Simulation summary

DFT-LDA run on cadmoselite (CdSe), at 2 GPa finished: change in volume = -3.141 %
Stillinger-Weber (force field) run on CdZn2S3 [No. 156], uniaxial strain ε = -2.4% along [1-100] finished: volume = 21.1 Å³ per atom
SevenNet-l3i5 (machine-learned potential) run on InAlPSb [No. 160], biaxially strained by +2% in the (0001) plane, cell otherwise fixed (remark: without LO-TO splitting) finished: highest zone-center phonon = 401 cm⁻¹
PET-OMat-S (machine-learned potential) run on Mn3O4 [No. 43] (remark: doubtful) finished: volume = 12.0 Å³ per atom; vs experiment: Mn3O4 (I41/amd): volume = 11.21 Å³/atom (diffraction)
LAK run on Al4PAs2Sb [No. 6], uniaxial strain ε = +2.4% along [001] (remark: doubtful) finished: hole mass (harmonic mean over directions) = 0.386 m_e
PBE+D3(BJ) run on PdAs2 [No. 139], (001) biaxial strain, ε = +2.4% finished: lowest optical phonon at the zone centre (negative if imaginary) = 31.08 cm⁻¹
DFT (PBE) run on wurtzite ZnS [No. 186], (0001) biaxial strain, ε = -2.4% finished: lowest optical phonon at the zone centre (negative if imaginary) = 70.29 cm⁻¹, mean electronic relative permittivity = 5.862; vs experiment: unstrained ZnS (phase not stated): electronic permittivity = 5.1 (from n squared)
PBE0@PBE run on δ-H3AlO3, biaxially strained by +2% in the (001) plane, cell otherwise fixed finished: calculated smallest direct gap = 8.075 eV
PET-OMAD-S (machine-learned potential) run on MgZnW2O8 [No. 3] finished: bulk modulus = 146 GPa
DFT (PBEsol) run on cubic BaZrO3 [Pm-3m], +2% uniaxial strain along [111] finished: volume = 14.8 Å³ per atom; vs experiment: unstrained BaZrO3 (Pm-3m): volume = 14.73 Å³/atom (diffraction)
r2SCAN meta-GGA run on Sc2GaN3 [No. 139] finished: elastic constant C13 = 139.6 GPa, elastic constant C33 = 369.7 GPa, elastic constant C44 = 164.2 GPa, Poisson's ratio (Hill average) = 0.217, longitudinal speed of sound in a polycrystal = 8.892 km/s, transverse speed of sound in a polycrystal = 5.347 km/s
r2SCAN meta-GGA run on sinoite (Si2N2O), (010) biaxial strain, ε = -4.5% finished: calculated smallest direct gap = 6.321 eV